Calculations on SiBr2Cl (space group C2/m) with BEEF-vdW yield a volume of 36 Å³ per atom.

As measured, SrPo (Fm-3m) has a volume of 39.23 Å³/atom (diffraction). Calculations on rocksalt SrPo with optB88-vdW yield a volume of 40 Å³ per atom.

With DFT (r2SCAN), we obtain for Mg₅Se₂Te₃ (space group I4̄m2) (+0.8% strain applied along the [001] axis) a volume of 31 Å³ per atom.

Calculations on KGaTe2 (space group I-42d) with r2SCAN0 yield a volume of 36 Å³ per atom.

Calculations on Pb₄KCs₃O₆ (space group R3) with DFT (LDA) yield a volume of 24 Å³ per atom.

With SevenNet-0 (machine-learned potential), we obtain for Ta2VPd9 (space group P-3m1) a volume of 15 Å³ per atom.

With Stillinger-Weber (force field), we obtain for HgCdSeTe (space group R3m) a volume of 31 Å³ per atom.

With DFT-PBEsol, we obtain for Rh₂WMg (space group P4/mmm) (under biaxial strain of +3% in the (100) plane) a volume of 15 Å³ per atom.